First-principles data

[DFT-PBEsol] gamma-silicon nitride (Fd-3m): calculated bandgap energy = 3.27 eV [lab value: band gap 5.05 eV (γ, spinel)]
[r2SCAN+D4] Cs2CrO4 (cesium chromate) (Pnma): calculated bandgap energy = 3.49 eV
[PBE0] Ag7P3PbS12 (P2_1/c), at the r2SCAN geometry (remark: it relaxed far from the starting structure): calculated bandgap energy = 3.34 eV [lab value: Ag7P3PbS12 (monoclinic): band gap 2.09 eV]
[HSE06, corrected for spin-orbit coupling] Cs2NaBiCl6 (cesium sodium bismuth chloride) (Fm-3m): calculated bandgap energy = 3.74 eV [lab value: optical gap 3.1 eV (powder, diffuse reflectance)]